DFT results

Compound & Symmetry & System & Theory & Theoretical band gap E$_g$ [eV] & lab value \\
\hline
niobia (Nb$_2$O$_5$) & Pmmn & (010) surface, 12.9 Å thick & PBE0@PBE & 3.81 & bulk Nb2O5 (amorphous): band gap 3.4 eV \\
CdI2-type hafnium(IV) selenide & - & - & WC & 0.17 & band gap 1.13 eV (1T octahedral layered) \\
CrB-type VB & Cmcm & (001) surface, 4.5 Å film & PBEsol & 0.00 & bulk VB (Cmcm): band gap 0 eV (metallic, no gap) \\
A15 triniobium germanide & Pm$\bar{3}$n & - & LDA & 0.00 & band gap 0 eV (a metal, no gap) \\